Simulation summary

Calculations on the (001) surface of In2WO6 (P42/mnm) (19.3 Å film) with DFT (r2SCAN) yield an ionization energy of 5.0 eV.

Calculations on the (11-20) surface of ferroelectric LiNbO3 (R3c) (7.7 Å film) with DFT (PBEsol) yield an ionization energy of 7.2 eV.

With DFT-LDA, we obtain for the (11-20) surface plane of TlYS2 (R-3m) (t_film = 5.9 Å) an ionization energy of 4.5 eV.

Calculations on the (0 1 0) surface plane of K2Au2GeSe4 (Fddd) (t_film = 10.5 Å) with DFT (r2SCAN) yield an ionization energy of 5.3 eV.

With DFT (PBE), we obtain for a nanosheet of anhydrous lithium hydroxide (P4/nmm) (3-layer slab) an ionization energy of 4.6 eV.

With LDA+SOC, we obtain for a nanosheet of 3R-MoSSe (4-layer slab) (remark: doubtful) an ionization energy of 3.9 eV.

Calculations on the (0001) surface of α-quartz GeO2 (P3121) (9.4 Å film) with hybrid DFT (HSE06) yield an ionization energy of 9.4 eV.

With HSE06@PBE, we obtain for the (0 0 1) surface plane of B1 calcium monoselenide (t_film = 8.8 Å) an ionization energy of 5.3 eV.

With vdW-DF-cx, we obtain for the (11-20) surface plane of ordered In0.5Ga0.5N (R3m) (t_film = 5.1 Å) an ionization energy of 5.1 eV.

With DFT (PBE), we obtain for the (1 0 0) surface plane of In2GaP3 (I-4m2) (t_film = 8.2 Å) an ionization energy of 5.2 eV.

Calculations on the (0 0 1) surface plane of monoclinic gallium sesquioxide (t_film = 22.3 Å) with DFT-LDA yield an ionization energy of 7.1 eV.

With rev-vdW-DF2, we obtain for a nanosheet of SnGeSeTe (Pm) (1 ML) (remark: doubtful) an ionization energy of 4.1 eV.

With DFT (r2SCAN), we obtain for a (001) slab of scandium(III) nitride (ca. 14 Å thick) an ionization energy of 3.7 eV.

Calculations on the (10-10) surface plane of Al6SbP2As3 (P31m) (t_film = 12.0 Å) with PW91 yield an ionization energy of 5.4 eV.

Calculations on the (010) surface of Sc2In2AlN5 (Imm2) (9.2 Å film) with DFT (PBE) yield an ionization energy of 4.2 eV.

With DFT-LDA, we obtain for a nanosheet of rhombohedral tungsten(IV) sulfide (2-layer slab) (remark: doubtful) an ionization energy of 5.4 eV. When WS2 (R3m) is measured, the ionisation energy is 5.74 eV (film, 1 layer).